Simulation summary

Na2MnF5 (P-1)
functional: r²SCAN+U+rVV10
remark: the magnetic order is undecided
largest atom-resolved magnetic moment: 3.28 Bohr magnetons
spontaneous magnetization: 0.42 T
energy of the lowest non-ferromagnetic order relative to the ferromagnetic state: 0.0 meV per magnetic atom

MnPt(CN)2 (C2/m)
functional: r2SCAN
largest atom-resolved magnetic moment: 4.03 Bohr magnetons
spontaneous magnetization: 0.00 T
absolute spin polarisation at the Fermi level: 0.0 %
energy of the lowest non-ferromagnetic order relative to the ferromagnetic state: -75 meV per magnetic atom

Fe2SbSe4Cl (C2/c)
functional: r²SCAN+rVV10
largest atom-resolved magnetic moment: 3.26 Bohr magnetons
spontaneous magnetization: 0.00 T

GdNiGe2 (Cmcm)
functional: r2SCAN
largest atom-resolved magnetic moment: 7.09 Bohr magnetons
spontaneous magnetization: 0.00 T
absolute spin polarisation at the Fermi level: 0.0 %
energy of the lowest non-ferromagnetic order relative to the ferromagnetic state: -9 meV per magnetic atom

NaGd2ScS5 (Cmcm)
functional: PBE
largest atom-resolved magnetic moment: 6.86 Bohr magnetons
spontaneous magnetization: 0.00 T
energy of the lowest non-ferromagnetic order relative to the ferromagnetic state: -2.8 meV per magnetic atom

MnBi2 (I4/mcm)
functional: PBE
largest atom-resolved magnetic moment: 3.51 Bohr magnetons
spontaneous magnetization: 0.53 T
absolute spin polarisation at the Fermi level: 14 %
energy of the lowest non-ferromagnetic order relative to the ferromagnetic state: 63 meV per magnetic atom

Cs2FeAuCl6 (I4/mmm)
functional: r²SCAN+U+rVV10
largest atom-resolved magnetic moment: 3.91 Bohr magnetons
spontaneous magnetization: 0.00 T
energy of the lowest non-ferromagnetic order relative to the ferromagnetic state: -115 meV per magnetic atom

Na2VSe2 (P-3m1)
functional: r²SCAN+rVV10
largest atom-resolved magnetic moment: 2.65 Bohr magnetons
spontaneous magnetization: 0.32 T
energy of the lowest non-ferromagnetic order relative to the ferromagnetic state: 0.6 meV per magnetic atom

EuPdTl2 (Cmcm)
functional: PBE
largest atom-resolved magnetic moment: 6.80 Bohr magnetons
spontaneous magnetization: 0.80 T
absolute spin polarisation at the Fermi level: 34 %
energy of the lowest non-ferromagnetic order relative to the ferromagnetic state: 2 meV per magnetic atom

MoCl3 (C2/m)
functional: PBE
largest atom-resolved magnetic moment: 1.20 Bohr magnetons
spontaneous magnetization: 0.00 T
energy of the lowest non-ferromagnetic order relative to the ferromagnetic state: -100 meV per magnetic atom

Sr4Fe3MoO12 (C2/m)
functional: r²SCAN+U
largest atom-resolved magnetic moment: 3.94 Bohr magnetons

Ca2FePt7P3 (I-4m2)
functional: r2SCAN
largest atom-resolved magnetic moment: 3.66 Bohr magnetons
spontaneous magnetization: 0.00 T
absolute spin polarisation at the Fermi level: 0.0 %
energy of the lowest non-ferromagnetic order relative to the ferromagnetic state: -26 meV per magnetic atom

Cr3MoO8 (Immm)
functional: PBE+U
largest atom-resolved magnetic moment: 2.30 Bohr magnetons
spontaneous magnetization: 0.74 T
absolute spin polarisation at the Fermi level: 100 %
energy of the lowest non-ferromagnetic order relative to the ferromagnetic state: 17 meV per magnetic atom

CuFe2F6 (P-1)
functional: r²SCAN+U
largest atom-resolved magnetic moment: 3.47 Bohr magnetons
spontaneous magnetization: 0.00 T
energy of the lowest non-ferromagnetic order relative to the ferromagnetic state: -14 meV per magnetic atom

CoF4 (Cmc21)
functional: r2SCAN
largest atom-resolved magnetic moment: 3.13 Bohr magnetons
spontaneous magnetization: 0.68 T
energy of the lowest non-ferromagnetic order relative to the ferromagnetic state: 0.0 meV per magnetic atom

NpPtGa5 (P4/mmm)
functional: r2SCAN
largest atom-resolved magnetic moment: 3.45 Bohr magnetons
spontaneous magnetization: 0.00 T
absolute spin polarisation at the Fermi level: 0.0 %
energy of the lowest non-ferromagnetic order relative to the ferromagnetic state: -50 meV per magnetic atom

Li2NiN (P6/mmm)
functional: r2SCAN
largest atom-resolved magnetic moment: 0.55 Bohr magnetons
spontaneous magnetization: 0.00 T
absolute spin polarisation at the Fermi level: 0.0 %
energy of the lowest non-ferromagnetic order relative to the ferromagnetic state: -41 meV per magnetic atom

Mn3Sn2 (Pnma)
functional: r2SCAN
largest atom-resolved magnetic moment: 3.72 Bohr magnetons
spontaneous magnetization: 1.34 T
absolute spin polarisation at the Fermi level: 51 %
energy of the lowest non-ferromagnetic order relative to the ferromagnetic state: 2 meV per magnetic atom
observed: ordered moment 2.3 μB (powder, for Mn, neutron diffraction at low temperature)

Cu2Br3Cl (P1)
functional: optB86b-vdW
largest atom-resolved magnetic moment: 0.34 Bohr magnetons
spontaneous magnetization: 0.00 T
energy of the lowest non-ferromagnetic order relative to the ferromagnetic state: -27 meV per magnetic atom

Ba2ZnIrO6 (Fm-3m)
functional: r2SCAN
largest atom-resolved magnetic moment: 1.12 Bohr magnetons
spontaneous magnetization: 0.00 T
energy of the lowest non-ferromagnetic order relative to the ferromagnetic state: -50 meV per magnetic atom

CeRu4B4 (P42/n)
functional: r2SCAN
largest atom-resolved magnetic moment: 0.53 Bohr magnetons
spontaneous magnetization: 0.00 T
absolute spin polarisation at the Fermi level: 0.0 %
energy of the lowest non-ferromagnetic order relative to the ferromagnetic state: -5 meV per magnetic atom

CuZnGa4S8 (P1)
functional: r2SCAN
largest atom-resolved magnetic moment: 0.34 Bohr magnetons
spontaneous magnetization: 0.00 T
energy of the lowest non-ferromagnetic order relative to the ferromagnetic state: -5 meV per magnetic atom

FeCO3 (C2/c)
functional: r²SCAN+U+rVV10
largest atom-resolved magnetic moment: 3.49 Bohr magnetons
spontaneous magnetization: 0.00 T
energy of the lowest non-ferromagnetic order relative to the ferromagnetic state: -7 meV per magnetic atom
observed: FeCO3 (calcite type, R-3c): ordered moment 5 μB (for Fe, neutron diffraction)

MgCoB2O5 (P-1)
functional: r²SCAN+U
largest atom-resolved magnetic moment: 2.58 Bohr magnetons
spontaneous magnetization: 0.00 T
energy of the lowest non-ferromagnetic order relative to the ferromagnetic state: -1 meV per magnetic atom